r²SCAN gives Cs5NaSe3 (cesium sodium selenide) (No. 189) (on the lattice of Rb5NaSe3) a theoretical min. direct gap of 1.726 eV.

HSE06@PBE predicts that WMo3O12 (tungsten molybdenum oxide) (No. 6) (+0.75% uniaxial strain along [100]) has a theoretical min. direct gap of 4.095 eV.

WC gives HfZrO4 (HZO) (No. 115) (+1% uniaxial strain along [001]) a theoretical min. direct gap of 4.307 eV.

RPBE predicts that InGaPAs (No. 160) (remark: doubtful: the gap is so narrow that the bands may be crossed or inverted) has a theoretical min. direct gap of 0.060 eV.

DFT-LDA predicts that rock-salt AgCl (Fm-3m) has a theoretical min. direct gap of 3.139 eV. As measured, it has a smallest direct gap of 5.1 eV (roughly, at an unstated temperature, from the absorption edge).

HSE predicts that BiVO4 (bismuth vanadate) (No. 125) has a theoretical min. direct gap of 2.351 eV.

GW (G0W0 from PBE) predicts that GaAlBN3 (No. 156) has a theoretical min. direct gap of 4.760 eV.

PBE0 predicts that chalcopyrite copper gallium diselenide (+3% uniaxial strain along [110]) has a theoretical min. direct gap of 1.955 eV. As measured, unstrained CuGaSe2 (chalcopyrite, I-42d) has a band gap of 1.68 eV (300 K).

GGA-PBEsol predicts that SnHfSiO6 (No. 3) (-1% biaxial strain in the (001) plane) has a theoretical min. direct gap of 3.365 eV.

DFT-LDA predicts that a two-dimensional structure of InGaSe2 (indium gallium selenide) (+2% uniaxial strain along a shortest lattice vector) has a theoretical min. direct gap of 1.441 eV.

PBE0@PBE gives a sheet of Bi2Te2S (+2% biaxial strain in its plane) a theoretical min. direct gap of 2.219 eV.

HSE06@PBE predicts that GeSi2N4 (No. 11) (+2% uniaxial strain along [010]) has a theoretical min. direct gap of 5.283 eV.

LDA (VWN) gives ZnGaPS (R3m) (-1% biaxial strain in the (0001) plane) a theoretical min. direct gap of 1.657 eV.

WC predicts that CdZnS2 (cadmium zinc sulfide) (No. 156) (-0.5% biaxial strain in the (0001) plane) has a theoretical min. direct gap of 1.210 eV.

GW (G0W0 from PBE) gives Ba2ZrTiO6 (Fm-3m) a theoretical min. direct gap of 3.720 eV.

GW (G0W0 from PBE) gives KI (potassium iodide) (No. 194) (at 2 GPa) a theoretical min. direct gap of 6.026 eV. As measured, KI (rocksalt, Fm-3m) at ambient pressure has a band gap of 6.2 eV.

PBEsol+D3 gives MgLaLuO4 (magnesium lanthanum lutetium oxide) (No. 107) (at 6 GPa) a theoretical min. direct gap of 2.868 eV.

PBE0@PBE gives PHF2 (No. 19) (-1% biaxial strain in the (001) plane) a theoretical min. direct gap of 4.870 eV.

HSE06+D3(BJ)-ATM gives WMoSe4 (tungsten molybdenum selenide) (No. 59) (+1% uniaxial strain along [010]) a theoretical min. direct gap of 1.612 eV. In the lab, unstrained WMoSe4 (alloy, P63/mmc) shows a smallest direct gap of 1.6 eV (80 K, reflectance).

HSE predicts that lanthanum dititanate pyrochlore (+0.5% uniaxial strain along [110]) has a theoretical min. direct gap of 4.299 eV. Measurements on unstrained La2Ti2O7 (monoclinic perovskite, P21) find a band gap of 3.8 eV.

HSE predicts that B20 osmium monosilicide has a theoretical min. direct gap of 1.210 eV. Experiment gives OsSi (P213) a band gap of 0.34 eV (cubic).

r²SCAN0 predicts that Mg2TiSiO6 (No. 146) (at 3 GPa) has a theoretical min. direct gap of 6.265 eV.

GW (G0W0 from PBE) gives cubic LaAlO3 (Pm-3m) a theoretical min. direct gap of 4.972 eV. When LaAlO3 (R-3c) is measured, the band gap is 5.6 eV (single crystal, optical measurement).

PBE0 predicts that Ti3SiO8 (No. 65) (on the lattice of Sn3SiO8) has a theoretical min. direct gap of 3.669 eV.